First-principles data

We ran DFT (PBEsol) on B3 ZnO (-1.5% uniaxial strain along [111]) and found that its volume per atom is 12 A^3/atom. Experiment gives unstrained ZnO (P63mc) a volume of 11.80 Å³/atom (diffraction).
When Au2Pb (Fd-3m) (+2.4% biaxial strain in the (110) plane) is calculated with WC, the volume per atom is 22 A^3/atom. As measured, unstrained Au2Pb (Fd-3m) has a volume of 20.75 Å³/atom (diffraction).
When CoHfB (P-62m) is calculated with MACE-MPA-0 (machine-learned potential), the volume per atom is 12 A^3/atom.
When δ-HfN is calculated with DFT (PBE), the volume per atom is 12 A^3/atom. As measured, HfN (Fm-3m) has a volume of 11.53 Å³/atom (diffraction).
When AlGa<sub>3</sub>InN<sub>5</sub> (Cm) is calculated with PET-OMAD-S (machine-learned potential), the volume per atom is 12 A^3/atom.
When Ge3Si3C (Cm) (-2% uniaxial strain along [001]) is calculated with DFT (PBEsol), the volume per atom is 18 A^3/atom.
When TaSrP<sub>2</sub>Cl (Ima2) is calculated with DFT (PBEsol), the volume per atom is 23 A^3/atom.
When NbTaNa<sub>2</sub>O<sub>6</sub> (Amm2) (+2.4% uniaxial strain along [010]) is calculated with MACE-MPA-0 (machine-learned potential), the volume per atom is 13 A^3/atom.
We ran DFT (PBEsol) on Ta<sub>2</sub>NiO<sub>6</sub> (P-1) and found that its volume per atom is 12 A^3/atom. As measured, Ta2NiO6 (P42/mnm) has a volume of 11.33 Å³/atom (diffraction).
When half-Heusler ScAuSn (F-43m) is calculated with MACE-MPA-0 (machine-learned potential), the volume per atom is 23 A^3/atom. Experimentally, it has a volume of 22.04 Å³/atom (diffraction).
We ran DFT (PBE) on CuAl<sub>2</sub> (Immm) and found that its volume per atom is 15 A^3/atom. In experiments on CuAl2 (I4/mcm), the volume is 14.96 Å³/atom (diffraction).
We ran PET-OMAD-S+D3(BJ) (machine-learned potential) on MoWS<sub>3</sub>Se (P3m1) (+1.6% biaxial strain in the (0001) plane) and found that its volume per atom is 17 A^3/atom.
When MgBe<sub>3</sub>O<sub>4</sub> (I-42m) (-0.5% biaxial strain in the (100) plane) is calculated with PBE+D3(BJ), the volume per atom is 8 A^3/atom.
When NbHf<sub>3</sub>O<sub>8</sub> (Amm2) is calculated with MACE-MPA-0 (machine-learned potential), the volume per atom is 11 A^3/atom.
When cinnabar-type HgSe (P3221) is calculated with r2SCAN meta-GGA, the volume per atom is 28 A^3/atom. In experiments on HgSe (F-43m), the volume is 28.07 Å³/atom (diffraction).
We ran DFT (PBE) on cubic K2SnCl6 (Fm-3m) and found that its volume per atom is 30 A^3/atom. Measurements on K2SnCl6 (Fm-3m) find a volume of 27.64 Å³/atom (diffraction).